{"formula": "Pb2ZrTiO6", "sg": "Pmm2", "case": "+0.5% biaxial strain in the (010) plane", "xc": "DFT-HSE06", "calculated direct gap E_g,dir [eV]": 3.623}
{"formula": "YAlN₂", "sg": "P3m1, #156", "xc": "WC", "calculated direct gap E_g,dir [eV]": 2.482}
{"formula": "Mg₃CoF₈", "sg": "Cmmm, #65", "case": "biaxially strained by -1% in the (100) plane", "xc": "DFT-PBEsol", "volume [Å3/atom]": 10.9}
{"formula": "hcp Ru", "xc": "DFT-PBE", "elastic tensor component C13 [GPa]": 175.5, "elastic tensor component C33 [GPa]": 652.3, "elastic tensor component C44 [GPa]": 184.4, "Poisson's ratio from the Hill-averaged bulk and shear moduli": 0.246, "longitudinal acoustic velocity (polycrystalline average) [km s⁻¹]": 6.934, "isotropic aggregate V_S [km s⁻¹]": 4.023, "experiment": "C13 = 168 GPa, C33 = 640.5 GPa (hexagonal, single crystal, 293 K, ultrasonic), C44 = 189.2 GPa (hexagonal, single crystal, 293 K, ultrasonic), Poisson's ratio = 0.25 (hcp, 298 K, annealed), longitudinal speed of sound = 6530 m/s (hcp, 293 K), transverse speed of sound = 3668 m/s (polycrystal, 293 K)"}
{"formula": "Ce₃Ga", "sg": "Pm3̄m, #221", "case": "at 1 GPa", "xc": "MACE-MPA-0 (machine-learned potential)", "remark": "without LO-TO splitting", "highest phonon wavenumber at q = 0 (without LO–TO splitting) [cm^-1]": 111}
{"formula": "ordered W₀.₅Mo₀.₅Se₂", "case": "isolated sheet, biaxial strain ε_∥ = +3%", "xc": "PBE0@PBE", "E_vac − E_CBM [eV]": 3.60}
{"formula": "HgGeSeTe", "sg": "P4/mmm, #123", "xc": "DFT (LDA)", "volume [Å3/atom]": 24.1}
{"formula": "SrYCoO₄", "sg": "I4mm, #107", "xc": "vdW-DF-cx", "mean density of states in a window of roughly ±0.4 eV centred on E_F [states/eV per atom]": 0.228}
{"formula": "RbAgCl₂", "sg": "P3̄m1, #164", "xc": "HSE06+D3(BJ)", "calculated bandgap [eV]": 4.09}
{"formula": "SC16 GaAs", "xc": "r2SCAN+rVV10", "calculated bandgap [eV]": 0.00, "experiment": "GaAs (sphalerite, F-43m): band gap = 1.42 eV (298 K)"}
{"formula": "NbWSe4", "case": "sheet", "xc": "DFT-PBE", "mean density of states in a window of roughly ±0.2 eV centred on E_F [states/eV per atom]": 0.588}
{"formula": "RuSn₂", "sg": "I4/mcm, #140", "case": "at 10 GPa", "xc": "DFT-r2SCAN", "volume [Å3/atom]": 18.4, "experiment": "RuSn2 (I4/mcm) at ambient pressure: volume = 19.37 Å³/atom (diffraction)"}
{"formula": "Ni₆AlBi", "sg": "Pmm2, #25", "xc": "DFT (LDA)", "volume [Å3/atom]": 11.8}
{"formula": "Mg3S2Se", "sg": "I4/mmm", "xc": "TPSS", "formation energy per atom [eV atom⁻¹]": -1.49}
{"formula": "SnPt2S2Te3Se", "case": "sheet, +2.4% uniaxial strain along a shortest lattice vector", "xc": "vdW-DF-cx", "remark": "doubtful", "ionization potential (IP) [eV]": 5.44}
{"formula": "LiNbO3", "sg": "Pnma", "xc": "HSE06@PBE", "calculated bandgap [eV]": 4.15, "experiment": "LiNbO3 (R3c): band gap = 4.0 eV (approximate)"}
{"formula": "Hf₂Zr₃MoN₆", "sg": "Cm, #8", "xc": "DFT-PBE", "calculated bandgap [eV]": 0.00}
{"formula": "Na₂Br₃", "sg": "R3̄c, #167", "xc": "DFT-r2SCAN", "volume [Å3/atom]": 28.9}
{"formula": "SiSe₂", "sg": "C2, #5", "xc": "DFT-r2SCAN", "volume [Å3/atom]": 31.2, "experiment": "SiSe2 (Ibam): volume = 28.25 Å³/atom (diffraction)"}
{"formula": "Y₃TiO₆", "sg": "P6̄2m, #189", "case": "biaxially strained by +2% in the (0001) plane, cell otherwise fixed", "xc": "DFT-PBEsol", "calculated bandgap [eV]": 0.00}
{"formula": "ordered Sc₀.₅In₀.₅N", "sg": "Cm, #8", "case": "uniaxial strain ε = -2.4% along [100]", "xc": "DFT-PBEsol", "longest In bond length in the first coordination shell [Å]": 2.353, "mean transverse strain ε_trans [%]": 0.750}
{"formula": "Ni4GeSi3", "sg": "Pm", "case": "+2.4% biaxial strain in the (010) plane", "xc": "SevenNet-l3i5 (machine-learned potential)", "strain energy [meV atom⁻¹]": 4.095, "mean in-plane normal stress in the tension-positive convention [GPa]": 2.090}
{"formula": "Mg2ZnO3", "sg": "P-3m1", "case": "-1% biaxial strain in the (0001) plane", "xc": "GW (G0W0 from PBE)", "calculated bandgap [eV]": 5.64}
{"formula": "ordered Mg₀.₅Zn₀.₅O", "sg": "R3m, #160", "case": "at 0.5 GPa", "xc": "DFT-PBEsol", "calculated direct gap E_g,dir [eV]": 1.608, "experiment": "Mg0.5Zn0.5O (alloy, P63mc): band gap = 4.5 eV (film)"}